Computed values

[DFT-PBEsol] Cl6Ge2Pb in C2/m, no. 12: volume = 35 Å³/atom
[DFT-r2SCAN] wakefieldite (O4VY), uniaxial strain ∥ [001]: +1.5%: volume = 13 Å³/atom; vs experiment: unstrained O4VY (I41/amd): volume 13.28 Å³/atom (diffraction)
[DFT-PBEsol] KTaF6 in Fm-3m: volume = 23 Å³/atom
[DFT (LDA)] CsMg4PAs2 in P4/mmm: volume = 25 Å³/atom
[MS1] La2AgIn3 in P3m1, at 4.5 GPa: volume = 26 Å³/atom
[DFT-PBEsol] zinc hafnium nitride (ZnHfN2) in I4_1/amd, no. 141: volume = 11 Å³/atom
[EAM (force field)] Ag-Zr-Ta compound AgZrTa in Cmme, no. 67 (remark: doubtful: it relaxed to a cell whose proportions differ from the given one's by over 8%): volume = 20 Å³/atom
[r2SCAN+rVV10] ClN2Sr2 in C2/c, no. 15: volume = 20 Å³/atom
[rVV10] hafnium tin selenide (HfSn2Se6) in R-3, no. 148: volume = 27 Å³/atom
[DFT-HSE06] Ni-Ga-Al compound NiGa2Al6 in P-62m, no. 189: volume = 16 Å³/atom
[WC] ordered AgAl0.5In0.5 in R3m, no. 160: volume = 20 Å³/atom
[rSCAN] Ti-Ta-W-Mo compound TiTaWMo in Pmmm, no. 47: volume = 16 Å³/atom
[DFT-PBEsol] cesium lithium magnesium telluride (CsLiMgTe2) in C2/m, no. 12: volume = 34 Å³/atom
[PET-OMAD-S (machine-learned potential)] CdIn2S2Se2 in C2: volume = 27 Å³/atom
[MACE-MPA-0 (machine-learned potential)] CdCu2GeSSeTe2 in Cm, no. 8: volume = 26 Å³/atom
[r2SCAN+D3(BJ)] ordered In0.5Ga0.5S0.75Se0.25 in R3m, no. 160: volume = 25 Å³/atom